DFT results

Within B1WC, FrPdH (Cmcm) is found to have a volume of 26.2 Å³ per atom.
ScBiO₄ (C2/c, #15) was studied in r2SCAN+rVV10, where its volume equals 11.8 Å³ per atom.
Within PBEsol, Ca₃PbF₈ (Pm3̄m, #221) is found to have a volume of 14.2 Å³ per atom.
Within PET-OMat-S (machine-learned potential), ScBiSe (P4/nmm, #129) is found to have a volume of 25.8 Å³ per atom.
LiLa2AuO2Se2 (P-4m2) (+0.8% biaxial strain in the (001) plane) was studied in MACE-MPA-0 (machine-learned potential), where its volume equals 19.5 Å³ per atom.
W₂RhCuAl₈ (P312, #149) was studied in MS-B86bl, where its volume equals 14.8 Å³ per atom.
Cd2Hg2ZnSe5 (Imm2) was studied in LDA, where its volume equals 25.9 Å³ per atom.
GaAs (gallium arsenide) (Cmc2₁, #36) was studied in r²SCAN, where its volume equals 22.8 Å³ per atom. As measured, GaAs (F-43m) has a volume of 22.59 Å³/atom (diffraction).
Within PBEsol, Zn₂NF (zinc nitride fluoride) (I4₁/amd, #141) is found to have a volume of 11.0 Å³ per atom.
Within PBEsol, Mg4SSe3 (Pm-3m) (-0.5% uniaxial strain along [001]) is found to have a volume of 19.5 Å³ per atom.
Within rigid-ion Morse (force field), Mg₅ZnO₆ (P4/mmm, #123) (+2% biaxial strain in the (001) plane) is found to have a volume of 9.7 Å³ per atom.
Within PBEsol, fergusonite lanthanum niobate (-2% biaxial strain in the (010) plane) is found to have a volume of 13.3 Å³ per atom. Measurements on unstrained LaNbO4 (C2/c) find a volume of 13.95 Å³/atom (diffraction).
Within optB88-vdW, MgV₂Rh₃ (P4/mmm, #123) is found to have a volume of 14.2 Å³ per atom.
Within PET-MAD-S 1.6 (machine-learned potential), BaSbAs (Amm2) is found to have a volume of 32.5 Å³ per atom.
Ba₃SSe₂ (P3̄m1, #164) was studied in PET-OMAD-S (machine-learned potential), where its volume equals 34.1 Å³ per atom.
Within HSE06, TaNi (P4/nmm) (-0.75% biaxial strain in the (001) plane) is found to have a volume of 14.1 Å³ per atom.
Ca₃SeSi₂C (Cmmm, #65) was studied in r²SCAN, where its volume equals 27.6 Å³ per atom.
ordered Ba₀.₅Sr₀.₂₅Ca₀.₂₅Se (P2/m, #10) was studied in PBEsol, where its volume equals 31.2 Å³ per atom.
ordered Mg₀.₅Cd₀.₂₅Zn₀.₂₅Te (Cm, #8) (+0.75% uniaxial strain along [010]) was studied in PBEsol, where its volume equals 32.2 Å³ per atom.
Within r²SCAN, TiGaSb (P4/nmm, #129) is found to have a volume of 19.3 Å³ per atom.
Within PET-MAD-S 1.6 (machine-learned potential), BaSrZnF6 (Imm2) is found to have a volume of 15.2 Å³ per atom.
Within LDA, Zr₃TiN (Pm3̄m, #221) is found to have a volume of 17.1 Å³ per atom.
TiMoVCrC₂ (P4mm, #99) was studied in HSE06, where its volume equals 10.9 Å³ per atom.
Within PET-OMat-S (machine-learned potential), Si₃C (R3̄m, #166) is found to have a volume of 14.9 Å³ per atom.
Cs4RbCuO2Se (P4/mmm) was studied in PBEsol, where its volume equals 33.9 Å³ per atom.
LaCuGa₆ (P4/mmm, #123) was studied in r2SCAN+SOC, where its volume equals 18.5 Å³ per atom.
Within PBEsol, TiMoCu (P4/nmm, #129) is found to have a volume of 14.2 Å³ per atom.
Y₂CuIn (Fm3̄m, #225) was studied in LDA, where its volume equals 22.4 Å³ per atom.
Within HSE06, KHTe (P1, #1) is found to have a volume of 29.8 Å³ per atom.
Within r²SCAN, La2AgAl7 (P4mm) is found to have a volume of 21.1 Å³ per atom.
Within r²SCAN, K₂Ca₂BiAs (P4mm, #99) (+1.5% biaxial strain in the (001) plane) is found to have a volume of 37.6 Å³ per atom.
ordered Ga₁.₅Al₀.₅NP (Cm, #8) was studied in LDA, where its volume equals 14.9 Å³ per atom.